First-principles data

Q: What does r2SCAN meta-GGA give for N at the O position (site 4 of 4) in hexagonal gadolinium indate (site fraction 1/18)?
A: The calculated energy gap between occupied and unoccupied states is 1.295 eV.

Q: What does r2SCAN+SOC give for Sr at the Ba position (site 2 of 3) in barium lanthanum sulfide Ba5La3S8 [R-3m] (site fraction 1/10)?
A: The density of electronic states g(E) within roughly 0.4 eV on either side of the Fermi level is 0.341 states/eV per atom.

Task: estimate the r2SCAN+rVV10 result for the (010) surface of Rh2Ni [Pmmn] (9.2 Å film).
Answer: surface energy σ 3.0 J/m²

Q: What does r2SCAN meta-GGA give for the (100) surface of Mg2LaPt2 [I4/mmm] (10.2 Å film)?
A: The E_vac − EF is 3.5 eV.

Q: What does HSE06 hybrid DFT give for ScMn2Al5 [I4/mmm]?
A: The net spin moment is 0.9 μB/atom.

Task: estimate the DFT-LDA result for the (110) surface of Pt2ZnSi2 [C2/m] (16.5 Å film).
Answer: density of electronic states g(E) within roughly 0.2 eV on either side of the Fermi level 0.275 states/eV per atom

Q: What does vdW-DF-C09 give for S at the P position in tungsten phosphide W3P [C2] (site fraction 1/8)?
A: The density of electronic states g(E) within roughly 0.4 eV on either side of the Fermi level is 0.603 states/eV per atom.

Q: What does HSE06 hybrid DFT give for Bi at the Ru position in barium strontium ruthenium oxide BaSrRu2O6 [I-42m] (site fraction 1/6)?
A: The net spin magnetization integrated over the cell is 11 μ_B and the largest on-site spin moment is 1.757 μ_B.

Q: What does optPBE-vdW give for a neutral Fe-site vacancy in zirconium iron germanide ZrFe6Ge6 [P6/mmm] (relative to the pure elements, supercell of 39 atoms) (remark: not the ground state; doubtful: it includes the strain energy of another functional's geometry)?
A: The E_form is 0.2 eV.

Q: What does r2SCAN meta-GGA give for a (010) slab of V3Al intermetallic [Cmmm] (film thickness 8.5 Å)?
A: The E_vac − EF is 4.6 eV.

Task: estimate the HSE06 hybrid DFT result for the (010) surface of ScAlTa2O8 [Cmmm] (10.1 Å film).
Answer: mean nearest-neighbour distance 1.931 Å, height difference between the highest and lowest nuclei in the film 9.227 Å and shortest interatomic contact 1.848 Å

Task: estimate the r2SCAN+D3(BJ)-ATM result for Te at the S position in HgZnC4N4S4 [P1] (site fraction 1/8).
Answer: substitutional energy 0.9 eV

Q: What does r2SCAN meta-GGA give for Fe3Sn7 intermetallic [Im-3m]?
A: The calculated energy gap between occupied and unoccupied states is 0.000 eV.

Task: estimate the sX-LDA result for a neutral Sc-on-Y antisite (site 2 of 2) in yttrium scandium indium nitride Y3Sc2InN6 [P2/m] (24-site supercell).
Answer: calculated largest energy gap near the Fermi level 1.199 eV and calculated energy gap between occupied and unoccupied states 1.199 eV

Q: What does DFT-LDA give for a (110) slab of Zr2Co2Sn intermetallic [Cmmm] (film thickness 14.9 Å)?
A: The E_vac − EF is 3.8 eV.

Q: What does HSE06 hybrid DFT give for the (11-20) surface of Ru5RhPt2 [P3m1] (6.8 Å film)?
A: The calculated VBM–CBM gap is 0.0 eV.

Q: What does WC give for CrPd14Ag intermetallic [P4/mmm]?
A: The density of electronic states g(E) within roughly 0.4 eV on either side of the Fermi level is 1.417 states/eV per atom, the near-EF spin polarization is 18.84 % and the largest on-site spin moment is 2.877 μ_B.

Q: What does HSEsol give for a sheet of CrSeBr [P3m1] (1 layer) (remark: doubtful)?
A: The E_vac − E_CBM is 4.0 eV.

Q: What does HSE06 hybrid DFT give for a (001) slab of ordered Na0.8Li0.2I [Immm] (film thickness 11.2 Å)?
A: The calculated min. direct gap is 4.111 eV.

Task: estimate the rVV10 result for a sheet of ZrBrCl [R3m] (1 layer).
Answer: CBM effective mass 0.89 mₑ

Q: What does DFT (PBEsol) give for the strontium gold phosphide SrAu2P [I-4m2]?
A: The atomic volume is 22 Å^3/atom.

Task: estimate the DFT-LDA result for B at the O position in pyrite-type magnesium dioxide (site fraction 1/32).
Answer: net spin magnetization integrated over the cell 1 μ_B and largest on-site spin moment 0.151 μ_B

Task: estimate the HSE06 hybrid DFT result for Ni at the Pt position in Ti2Pt2Pd intermetallic [P4/mbm] (site fraction 1/12).
Answer: substitutional energy 1.0 eV

Q: What does WC give for TiVRu4Ni2 intermetallic [Cmmm]?
A: The density of electronic states g(E) within roughly 0.4 eV on either side of the Fermi level is 0.910 states/eV per atom.

Q: What does HSE06 hybrid DFT give for a (001) slab of niobium ruthenium phosphide NbRuP [Pnma] (film thickness 14.3 Å) (remark: doubtful: it includes the strain energy of another functional's geometry)?
A: The surface energy σ is 3.0 J/m².

Task: estimate the HSE06 hybrid DFT result for CuNbO3 [P-1].
Answer: calculated VBM–CBM gap 2.3 eV
When CuNbO3 (C2/m) is measured, the band gap is 1.89 eV (powder, diffuse reflectance).

Task: estimate the HLE17 result for a (001) slab of beryllium diphosphide [P21/c] (film thickness 3.4 Å).
Answer: E_vac − E_CBM 5.6 eV

Task: estimate the r2SCAN meta-GGA result for K at the Sr position in CsSrCO3F [Amm2] (site fraction 1/4).
Answer: lattice constant a 4.974 Å, unit cell dimension b 5.445 Å, unit-cell edge length c 9.442 Å, average bond length at the dopant site (8 nearest neighbors) 2.808 Å and relative change in mean atomic volume 3.475 %

Task: estimate the MS0 result for the yttrium ruthenium indium germanide Y3RuIn3Ge2 [P-62m].
Answer: calculated VBM–CBM gap 0.0 eV

Q: What does r2SCAN meta-GGA give for a neutral P-on-In antisite (site 1 of 2) in indium gallium aluminum phosphide In2Ga2Al3P7 [P1] (relative to the pure elements, supercell of 28 atoms)?
A: The E_form is 2.6 eV.

Q: What does PBEsol+DMFT give for ilmenite nickel titanium trioxide (remark: not the ground state)?
A: The largest persistent d-electron local moment in the paramagnet is 1.845 μ_B and the instantaneous d-shell moment (maximum over sites) is 1.891 μ_B.

Q: What does DFT-LDA give for the hafnium uranium nitride Hf3UN4 [Pm-3m]?
A: The bulk elastic modulus is 292 GPa.